Formula  Space group  System  Method  Remark  Result  expt.
Au8S  F-43m  6 GPa  SevenNet-l3i5 (machine-learned potential)  -  mean atomic volume 19.4 A^3/atom  -
CrNbVN3  P-62m  -  DFT (PBE)  -  ρ 6.539 g cm⁻³; nearest-neighbor distance averaged over all atoms 1.950 Å; a-axis length 5.001 Å; cell length c 5.578 Å  -
YAlN2  P3m1  -  SevenNet-0 (machine-learned potential)  -  elastic stiffness constant C44 22.78 GPa; VRH Poisson's ratio 0.380; polycrystalline longitudinal sound velocity 6.262 km s⁻¹; transverse sound velocity vt of the polycrystalline aggregate 2.760 km s⁻¹; Debye temperature (elastic) 377.8 K  -
Li2O8Pd3Te  R-3m  -  r²SCAN+rVV10  -  heat of formation -1.01 eV atom⁻¹  -
Fe2Ni4PdPt  Amm2  ε_[001] = -1%, uniaxial  DFT (PBEsol)  -  a-axis length 3.626 Å; unit cell dimension b 7.247 Å; cell length c 7.222 Å; ρ 11.34 g cm⁻³; nearest-neighbor distance averaged over all atoms 2.475 Å; shortest Fe–X distance (X in the first shell) 2.453 Å  -
LaYPt4Ge4  P4mm  -  PET-MAD-S 1.6 (machine-learned potential)  without LO-TO splitting  highest Γ-point phonon frequency 241 cm⁻¹  -
IrNi2PtSi4  Pm  ε_[001] = +1%, uniaxial  LAK  -  DOS near EF (about ±0.2 eV) 0.260 states/eV per atom  -
NaMg14Nb  P-6m2  -  DFT (PBEsol)  -  ρ 2.141 g cm⁻³; nearest-neighbor distance averaged over all atoms 3.066 Å; a-axis length 6.342 Å; cell length c 10.16 Å; average of the 12 shortest interatomic distances from the Nb site 3.092 Å  -
Co2CuNi  R3m  -  MACE-MPA-0 (machine-learned potential)  -  shear modulus (VRH average) 87.00 GPa; Young's modulus (Voigt–Reuss–Hill average) 224.7 GPa; elastic stiffness constant C11 326.4 GPa; elastic stiffness constant C12 125.7 GPa; elastic stiffness constant C13 95.12 GPa; elastic stiffness constant C33 330.3 GPa  -
Br2CuO2Sr2  I4/mmm  (100) biaxial strain, ε = +2.4%  PBE+D4  -  DOS near EF (about ±0.2 eV) 0.137 states/eV per atom; elastic strain energy 5.343 meV per atom; mean in-plane normal stress in the tension-positive convention 1.732 GPa  -
AsAu2Na4Sb  Amm2  (100) biaxial strain, ε = +0.75%  DFT (PBE)  -  directional harmonic mean hole mass ⟨1/mh*⟩⁻¹ 0.306 m_e; elastic strain energy 0.382 meV per atom; mean in-plane normal stress in the tension-positive convention 0.386 GPa  -
antiperovskite CGaMn3  -  ferromagnetic order  DFT (PBEsol)  -  heat of formation -0.18 eV atom⁻¹  -
AuCeSn  P6_3mc  -  PBE+D3  -  magnetic moment per atom 0.32 μB per atom  -
AlSi3Ti4  Pm  -  DFT (PBE)  -  DOS near EF (about ±0.2 eV) 0.530 states/eV per atom  -
tetrataenite (FeNi)  -  -  DFT (PBE)  -  DOS near EF (about ±0.2 eV) 0.638 states/eV per atom; mean Fermi speed 4.645 10⁵ m/s; electron spin polarization in an energy window around EF -49.17 %; maximum local spin moment 2.813 Bohr magnetons  Fe0.5Ni0.5 (alloy, Fm-3m): ordered moment 2.6 μB (for Fe, neutron diffraction and magnetometry)
Ba2BiNbO6  P4/mmm  lattice fixed to that of Pb2BiNbO6  DFT (PBEsol)  -  nearest-neighbor distance averaged over all atoms 2.219 Å; average of the 12 shortest interatomic distances from the Ba site 2.981 Å  -
BaClSbSr  P4/mmm  -  PET-OMat-S (machine-learned potential)  -  shear modulus (VRH average) 15.49 GPa; Young's modulus (Voigt–Reuss–Hill average) 39.25 GPa; elastic stiffness constant C11 49.03 GPa; elastic stiffness constant C12 26.93 GPa; elastic stiffness constant C13 7.62 GPa; elastic stiffness constant C33 70.28 GPa  -
MgTe2Zn  P3m1  (0001) biaxial strain, ε = +0.8%  CHGNet 0.3.0 (machine-learned potential)  -  elastic strain energy 0.660 meV per atom; mean in-plane normal stress in the tension-positive convention 0.407 GPa  -
Co4FeNi3  P-4m2  -  MEAM (force field)  -  elastic stiffness constant C44 101.0 GPa; VRH Poisson's ratio 0.317; polycrystalline longitudinal sound velocity 6.024 km s⁻¹; transverse sound velocity vt of the polycrystalline aggregate 3.121 km s⁻¹; Debye temperature (elastic) 465.4 K  -
BaSrZr2O6  Amm2  -  r2SCAN meta-GGA  -  heat of formation -3.62 eV atom⁻¹  -
Fe6Ge6Hf  P6/mmm  ferromagnetic order  DFT (PBE)  -  magnetic moment per atom 0.62 μB per atom  -
Al2O3  P-4m2  -  SevenNet-l3i5 (machine-learned potential)  without LO-TO splitting  highest Γ-point phonon frequency 832 cm⁻¹  Al2O3 (corundum, R-3c): highest zone-centre phonon 751 cm⁻¹ (ceramic, Raman backscattering)
LuO3Y  P3m1  (0001) biaxial strain, ε = -3%  HSE06@PBE  -  calculated E_gap 5.97 eV  -
cubic perovskite lead zirconate  -  -  WC  doubtful: it includes the strain energy of another functional's geometry  energy relative to the Amm2 phase 43.39 meV per atom  -
Al3Ga3N8Y2  Pm  -  PET-OMAD-S (machine-learned potential)  -  heat of formation -1.08 eV atom⁻¹  -
Cu3Ti-type Cu3Sn  -  (001) biaxial strain, ε = +3.6%  DFT (PBEsol)  -  maximum first-shell bond length around tin 2.822 Å; strain component in the direction normal to (001) -4.504 %  -
Hf3NbO8  C222  ε_[100] = +1.6%, uniaxial  DFT (PBEsol)  -  maximum first-shell bond length around hafnium 2.113 Å; average transverse strain -0.703 %  -
tin diselenide  -  two-dimensional (2D) nanosheet, biaxially strained in plane by +2.4%  r2SCAN meta-GGA  -  CBM depth below vacuum 5.35 eV  -
indium oxybromide  Pmmn  -  PET-OMat-S+D3(BJ) (machine-learned potential)  -  mean atomic volume 21.7 A^3/atom  -
AlN4Sc3  Cmmm  -  RPBE  -  calculated lowest direct band-gap energy E_dir 0.367 eV  -
NaPtCoF6  P42nm  -  PBE+U  -  a-axis length 4.891 Å; cell length c 10.10 Å  -
potassium tantalate  Amm2  -  SevenNet-l3i5 (machine-learned potential)  -  heat of formation -2.67 eV atom⁻¹  KTaO3 (perovskite, Pm-3m): formation enthalpy -1408 kJ/mol (powder, calorimetry)